rhombohedral MgSrSbF (R-3m, rhombohedral) | r2SCAN+rVV10 | atomic volume: 25.0 Å³ per atom
tetragonal In2CsSbSe2(001) slab (P-4m2, tetragonal) | r2SCAN+rVV10 | valence band maximum below the vacuum level: 2.20 eV
tetragonal Sn2MgSrO6 (P42/nmc, tetragonal) | DFT (r2SCAN) | computed direct band gap: 2.90 eV
monoclinic Bi2S3 (P21/c, monoclinic) | r2SCAN+rVV10 | atomic volume: 25.6 Å³ per atom [experiment: Bi2S3 (Pnma): volume 24.91 Å³/atom (diffraction)]
BiCo2SbS2 (P21), (10-2) surface, no spin | r2SCAN+rVV10 | γ_surf: 1.19 J m-2
orthorhombic Sn3Zn2CdN6(320) slab (Pna21, orthorhombic) | r2SCAN+rVV10 | valence band maximum below the vacuum level: 5.19 eV
orthorhombic Au3Y (Pmmn, orthorhombic) | DFT (r2SCAN) | volumetric mass density: 14.22 g/cc | ΔE vs. competing phases: -29 meV per atom | cohesive energy of the solid: 4.34 eV per atom | density of states at the Fermi energy: 0.33 per eV per atom
monoclinic InScAg2S4 (P2/m, monoclinic) | r2SCAN+rVV10 | ΔHf: -0.95 eV per atom
monoclinic RhY6Te5 (C2/m, monoclinic) | r2SCAN+rVV10 | ΔHf: -1.49 eV per atom
monoclinic CuCsTeS7 (P21, monoclinic) | a learned potential, on slabs that it relaxed and DFT didn't | ⟨γ⟩_Wulff (MLIP-relaxed slabs, not DFT-relaxed): 0.14 J m-2 | percentage area of the dominant form in the equilibrium habit, from slabs optimised with a machine-learned interatomic potential and not DFT: 28 % | equilibrium morphology flatness from MLFF-optimised slabs without DFT re-optimisation: 1.2 | equilibrium crystal shape (ECS) elongation from MLFF-relaxed slabs without DFT relaxation: 1.14 | equilibrium morphology sphericity (slabs optimised by ML potential, not by DFT): 0.90
orthorhombic WVO5 (P212121, orthorhombic) | r2SCAN+U | ΔE vs. competing phases: 44 meV per atom
Cs2BiF7 (Fmm2) | r2SCAN+rVV10 | total magnetic moment per atom: 0.00 Bohr magnetons per atom